First-principles data

PBE+D3(BJ) predicts that Sc2As2Te3 in R-3m, #166 has a mass density of 5.847 g/cm³, a mean nearest-neighbour distance of 2.864 angstrom, an a-axis length of 3.755 angstrom, a c-axis length of 43.44 angstrom and a mean bond length between the As site and its 12 nearest neighbours of 3.366 angstrom.

r2SCAN meta-GGA predicts that Mo4Co3Ni5Sn4 in P-43m, #215 has a DOS near E_F (about ±0.4 eV) of 1.106 states/eV per atom.

DFT (PBEsol) predicts that Al3PAs2 in P3m1 (+1% biaxial strain in the (0001) plane) has a static k value of 11.3.

SevenNet-l3i5 (machine-learned potential) gives MgScInC in P-6m2 a single-crystal elastic constant C44 of 15.69 GPa, a VRH Poisson's ratio of 0.293, a speed of sound (longitudinal, polycrystalline) of 4.510 km/s, a transverse acoustic velocity v_T in polycrystalline form of 2.438 km/s and a Debye temperature derived from elastic moduli of 304.1 K.

MACE-MPA-0 (machine-learned potential) gives Ba2PbSnO6 in P4/mmm, #123 (remark: without LO-TO splitting) a maximum zone-center phonon frequency (no LO-TO splitting) of 636 1/cm.

PET-MAD-S 1.6 (machine-learned potential) predicts that Mg10TlCd in C2, #5 has a ΔE_f of -0.03 eV/atom.

DFT (PBE) predicts that Na2FeO4 in Cmcm, #63 (spins alternating (001) planes) has an a-axis length of 5.896 angstrom, a lattice constant b of 9.349 angstrom, a c-axis length of 7.218 angstrom, a mass density of 2.768 g/cm³ and a mean nearest-neighbour distance of 1.864 angstrom. In experiments on Na2FeO4 (Cmcm), a = 5.675, b = 9.349, c = 7.16 Å (powder, diffraction cell quoted from ICSD 50478, on the paper's own axes).

DFT-LDA gives a freestanding sheet of ordered InTe0.5Se0.5 (-1% biaxial strain in its plane) an average electron effective mass of 0.38 mₑ.

DFT (PBE) predicts that NbVN2 in P4/mmm, #123 has a DOS near E_F (about ±0.2 eV) of 0.714 states/eV per atom, a ⟨v_F⟩ of 4.596 10⁵ m/s, a DOS spin polarization near E_F of 26.89 % and a largest single-site spin moment (m_max) of 0.950 μB.

DFT (PBE) predicts that Ga2TaNbN4 in P-6m2, #187 has a mean atomic volume of 10.2 Å³ per atom.

DFT (PBEsol) predicts that RuPt2Ni in P4/mmm (-3.6% uniaxial strain along [110]) has a mean atomic volume of 13.3 Å³ per atom.

PBE+D3(BJ) predicts that WSSe in P-6m2 (-2.4% biaxial strain in the (0001) plane) has an a-axis length of 3.136 angstrom, a c-axis length of 25.14 angstrom, a mass density of 9.151 g/cm³, a mean nearest-neighbour distance of 2.448 angstrom, a smallest first-neighbour distance of tungsten of 2.397 angstrom and a longest W–neighbour distance in the first coordination sphere of 2.518 angstrom.